We ran HSE12s on a (110) slab of RbHgBr3 (space group C2/m) (8.3 Å thick) and found that its calculated direct gap E_g,dir is 3.877 eV.
We ran HSE06 on FrK2As (space group Fm-3m) and found that its calculated direct gap E_g,dir is 1.152 eV.
We ran HSE06 on a (100) slab of CsCuBr3 (space group I4/mmm) (3.7 Å thick) and found that its calculated direct gap E_g,dir is 0.713 eV.
We ran HSE06+D3 on a two-dimensional structure of ZrSe2Cl2 (space group C2/m) (2 ML) and found that its calculated direct gap E_g,dir is 2.261 eV.
When LaAuO (space group R-3m) is calculated with HSE06, the calculated direct gap E_g,dir is 1.683 eV.
We ran HISS+SOC on RbBS2 (space group R-3c) and found that its calculated direct gap E_g,dir is 4.386 eV.
When a two-dimensional structure of ordered W0.5Mo0.5S2 (space group Cmm2) (1 layer thick) is calculated with HSEsol, the calculated direct gap E_g,dir is 2.202 eV. In the lab, bulk W0.5Mo0.5S2 (alloy, P63/mmc) shows a smallest direct gap of 1.86 eV (300 K, A exciton transition energy, exciton binding not added).
We ran r²SCAN on a (10-11) slab of MgBe2N2 (space group P-3m1) (11.4 Å thick) and found that its calculated direct gap E_g,dir is 3.175 eV.
We ran GGA-PBEsol on a (100) slab of K2CdSiTe4 (space group I-42m) (4.2 Å thick) and found that its calculated direct gap E_g,dir is 1.961 eV.
We ran HSEsol on a (010) slab of Ga3NP2 (space group Imm2) (21.9 Å thick) and found that its calculated direct gap E_g,dir is 1.070 eV.
When a (11-20) slab of HgIn4P4S (space group R3m) (4.2 Å thick) is calculated with HLE17, the calculated direct gap E_g,dir is 2.424 eV.
We ran HSEsol+SOC on the (100) surface of Ag5F3Br2 (space group C2/m) (15.4 Å film) and found that its calculated direct gap E_g,dir is 1.102 eV.
We ran HSE06+D3(BJ) on a two-dimensional structure of In2SSe2 (space group C2/m) (1 layer thick) and found that its calculated direct gap E_g,dir is 2.495 eV and its hole conductivity effective mass (directional harmonic mean) is 0.351 m_0.
We ran r2SCAN+SOC on RbLiSnF6 (space group P312) and found that its calculated direct gap E_g,dir is 6.605 eV.
When a (010) slab of ordered SnS0.5Te0.5 (space group Pmc2_1) (9.2 Å thick) is calculated with HISS (remark: doubtful: the cells may differ in a second way, such as a distortion that only some of them made, so their differences needn't come from the stated change), the calculated direct gap E_g,dir is 1.367 eV.
When a (110) slab of Ba2Ti3Se8 (space group C2/m) (6.6 Å thick) is calculated with r²SCAN, the calculated direct gap E_g,dir is 0.851 eV.
When a (11-20)-oriented film of Mg2PbS3 (thickness: approx. 8 Å, indexing: ordered cell, substitution: Zn for outermost Pb) is calculated with HSE03, the calculated direct gap E_g,dir is 1.901 eV.
We ran sX-LDA on a (001) slab of Sr2SiF8 (space group C2/m) (13.1 Å thick) and found that its calculated direct gap E_g,dir is 7.750 eV.
When a (11-20) slab of CsGaBiH (space group P3m1) (6.8 Å thick) is calculated with HISS, the calculated direct gap E_g,dir is 1.822 eV.
We ran HSEsol on a two-dimensional structure of MgI2 (space group P3m1) (4 ML) and found that its calculated direct gap E_g,dir is 4.755 eV.
We ran HSE06 on a (010) slab of Ba6PtAs2 (space group C2/m) (4.6 Å thick) and found that its calculated direct gap E_g,dir is 0.253 eV.
When a sheet of Te2Se (space group R3m) (1 layer) is calculated with r2SCAN+D3(BJ), the calculated direct gap E_g,dir is 1.227 eV.
We ran TM on a (311)-oriented film of Li2O (slab thickness of about 14 Å) (remark: doubtful) and found that its calculated direct gap E_g,dir is 1.130 eV.
When a (110) slab of ordered Cd0.5Zn0.5S (space group I-42d) (4.0 Å thick) is calculated with GGA-PBEsol, the calculated direct gap E_g,dir is 2.374 eV.
We ran HSE12 on a (010) slab of ordered Ge0.75Si0.25 (space group Pmc2_1) (film thickness: 20.6 Å, termination: H) and found that its calculated direct gap E_g,dir is 1.410 eV.
We ran HSE06 on Na4OI2 (space group I4/mmm) and found that its calculated direct gap E_g,dir is 3.639 eV.
When a (100) slab of In4GaP2As3 (space group C2) (9.3 Å thick) is calculated with HSE06, the calculated direct gap E_g,dir is 1.633 eV.
When a sheet of Ga4Se3S (space group Pmc21) (2 layers) is calculated with HSE06+D3, the calculated direct gap E_g,dir is 2.626 eV.
When a two-dimensional structure of Ga2Te5 (space group Cmc2_1) (1 layer thick) is calculated with HSE06+D3, the calculated direct gap E_g,dir is 1.658 eV. When Ga2Te5 (I4/m) is measured, the smallest direct gap is 1.36 eV (film, optical absorption corrected for scattering).
We ran TASK on K5AuCl4 (space group C2/m) and found that its calculated direct gap E_g,dir is 5.355 eV.
We ran HISS on the (010) surface of TeO2 (space group Ima2) (13.1 Å film) and found that its calculated direct gap E_g,dir is 4.401 eV. As measured, bulk TeO2 (alpha-TeO2 (paratellurite), P41212) has a smallest direct gap of 3.79 eV (powder, diffuse reflectance spectroscopy).
We ran HSE06 on a (010) slab of Li2ZnGeO4 (space group Pmn2_1) (11.0 Å thick) and found that its calculated direct gap E_g,dir is 5.146 eV.